| Compound | Space group | measured | Theory | Result |
|---|---|---|---|---|
| La₃Pd₃Bi₄ | No. 220 | - | r2SCAN+rVV10 | ε′(633 nm) 8.4; imaginary permittivity ε″ at 633 nm 15 |
| Zn2PuBr8 | C2/m | - | HSE | computed Eg 1.08 eV |
| FeAsP | No. 14 | - | r²SCAN | per-atom electron population of the occupied P(3p) states 3.4; P 3p-band center vs. VBM (occupied states) -3.70 eV |
| Ga2GeSe4 | Cccm | - | r²SCAN | mh* along b 0.40 m_0; hole eff. mass (c direction) 0.73 m_0; hole effective mass along the a axis 1.4 m_0 |
| ordered K₀.₅Na₀.₅CaBr₃ | No. 146 | - | r2SCAN+rVV10 | average electron effective mass 0.38 m_0 |
| manganese phosphorus trisulfide | No. 12 | - | r2SCAN+rVV10 | Vzz at the Mn nucleus -1.25 ×10²¹ V/m²; electric field gradient asymmetry η at the manganese nucleus 0.08; magnitude of the Mn quadrupole coupling constant 9.98 MHz; highest Mn NQR frequency 2.99 MHz; Vzz at the P nucleus -1.00 ×10²¹ V/m²; electric field gradient asymmetry η at the phosphorus nucleus 0.10 |
| La₆As₅Te | No. 12 | - | r2SCAN+rVV10 | average volume of lanthanum atoms by Bader partitioning 23.2 Å³; average volume of arsenic atoms by Bader partitioning 36.2 Å³; average volume of tellurium atoms by Bader partitioning 40.7 Å³ |
| Cs2Pu3O8(SeO3)2 | P-1 | - | r²SCAN | magnitude of the spin contribution to the plutonium magnetic moment in the presence of SOC 1.55 μB; net spin moment with SOC 5.62 μB per formula unit |
| MgVRu₂ | No. 123 | - | r²SCAN | absorptive part ε2 of the interband dielectric function averaged from 800 to 2500 nm 27 |
| LaCuGa3 | I4mm | - | r²SCAN | lightness in the CIE L*a*b* color space 81; CIELAB a* 0.00; CIELAB yellow-blue coordinate b* 4; C* value in CIELAB color space 4 |
| CrNi₆Ir | No. 139 | - | r²SCAN | enthalpy of formation -0.01 eV/atom |
| C₁₅H₈ClNO₂ | No. 2 | - | r2SCAN + spin-orbit coupling | spin-splitting energy ΔE (VB) 0.00 meV; valence-band spin-splitting coefficient α 0.00 eV Å; conduction-band spin splitting Δc 0.00 meV; conduction-band spin-splitting coefficient α 0.00 eV Å |
| Sr6SbP3 | P21/m | - | r2SCAN+rVV10 | enthalpy of formation -1.27 eV/atom |
| Sc₆Bi₃Sb₂Te | No. 12 | - | r2SCAN+rVV10 | unscreened free-carrier plasma energy ħω_p 3.07 eV; lowest unscreened intraband plasma energy over electric-field directions 2.99 eV; position of the lowest plasmon resonance 15.70 eV; solar energy absorption of an opaque layer 57 %; VLT (10 nm film) 29 %; spectral width of the hyperbolic regime 0.00 eV |
| CaY3Zn2 | P4/mmm | - | r²SCAN | spectral width of the hyperbolic regime 0.00 eV; absorptive part ε2 of the interband dielectric function averaged from 800 to 2500 nm 34 |
| AgPb2IBr4 | C2/m | - | HSE | computed smallest direct gap 3.38 eV; computed SOC-corrected band gap 2.44 eV; computed direct gap Eg,dir with spin-orbit coupling included 2.56 eV |
| NaTlUF₆ | No. 163 | - | r2SCAN+U | atomic volume 20.2 Å³/atom |
| lead sulfide | No. 63 | - | r2SCAN+rVV10 shifted to the HSE06 gap | computed optical absorption onset relative to Eg 0.12 eV; E_onset (direct absorption, α = 10/μm) 2.27 eV; direct-transition absorption coefficient α(589 nm) 4.0 per μm; ideal PCE at 0.5 μm absorber thickness (direct transitions only) 25.4 % |
| Ti₅RhPd₄ | No. 123 | - | r²SCAN | Vzz at the Rh nucleus 6.23 ×10²¹ V/m²; electric field gradient asymmetry η at the rhodium nucleus 0.00 |
| YCu₉Si₂ | No. 141 | - | r²SCAN | atomic volume 13.1 Å³/atom |
| MgNb4Se8 | C2/m | - | r²SCAN | mean Bader charge on magnesium atoms 1.68 e; mean Bader charge on niobium atoms 1.49 e; mean Bader charge on selenium atoms -0.95 e |
| YAuGe | No. 186 | band gap 0 eV (a metal, no gap) | HSE | computed SOC-corrected band gap 0.00 eV |
| NaTl₂InCl₄ | No. 10 | - | r2SCAN+rVV10 shifted to the HSE06 gap | refractive index at 589 nm at 4° to the c axis 2.27; real part of the refractive index for E ∥ b at 589 nm 2.28; refractive index at 589 nm nearly parallel to a* 2.31 |
| In₆Br₅Cl | No. 71 | - | r2SCAN+rVV10 shifted to the HSE06 gap | long-wavelength refractive index 2.68; high-frequency dielectric constant 7.18; n(589 nm) 2.90; Δn (long-wavelength limit) 0.004; double refraction for 589 nm light 0.006; E_onset (direct absorption, α = 1/μm) 1.44 eV |
| strontium titanate | No. 99 | SrTiO3 (Pm-3m): refractive index 2.402 (at 600 nm, minimum deviation in a prism), electronic permittivity 6.2 (from n squared); SrTiO3 (phase not stated): size of the birefringence 0.001 (single crystal, 99% 18O-substituted, ferroelectric, approximate low-temperature maximum, zero field, rotating analyzer) | r2SCAN shifted to the HSE06 gap | long-wavelength refractive index 2.21; high-frequency dielectric constant 4.90; n(589 nm) 2.30; Δn (long-wavelength limit) 0.013; double refraction for 589 nm light 0.019; Abbe value 19 |
| Zr₆NbAu₅ | No. 65 | - | r²SCAN | Vzz at the Nb nucleus -0.83 ×10²¹ V/m²; electric field gradient asymmetry η at the niobium nucleus 0.15; magnitude of the Nb quadrupole coupling constant 6.42 MHz; highest Nb NQR frequency 1.07 MHz |
| YIrZn₂ | No. 62 | - | r²SCAN | plasma energy 2.62 eV; root-mean-square Fermi velocity 3.19 ×10⁵ m/s; product of resistivity and mean free path 25.1 ×10⁻¹⁶ Ω m²; smallest principal plasma frequency 2.22 eV; maximum plasma frequency 3.08 eV; product of bulk resistivity and mean free path (ρ0λ) along the optimal axis 17.7 ×10⁻¹⁶ Ω m² |
| Sr₂CaO₃ | No. 70 | - | r²SCAN | mh* along b 1.1 m_0; hole eff. mass (c direction) 1.7 m_0; hole effective mass along the a axis 1.7 m_0 |
| InCr₂V₂Te₈ | No. 44 | - | r2SCAN+rVV10 | minimum vanadium–tellurium bond distance d_min 2.67 angstrom; minimum chromium–tellurium bond distance d_min 2.70 angstrom; minimum indium–tellurium bond distance d_min 2.74 angstrom |
| Sc4GeSiN | Cmcm | - | r²SCAN | ρ × λ (worst axis) 30.1 ×10⁻¹⁶ Ω m²; transport spin polarization Pt 24 % |
| VPd₃ | No. 59 | - | r²SCAN | net spin moment 0.00 Bohr magnetons per atom |
| AgPdIO₆ | No. 163 | - | r2SCAN + spin-orbit coupling | spin-splitting energy ΔE (VB) 0.00 meV; valence-band spin-splitting coefficient α 0.00 eV Å; conduction-band spin splitting Δc 0.00 meV; conduction-band spin-splitting coefficient α 0.00 eV Å |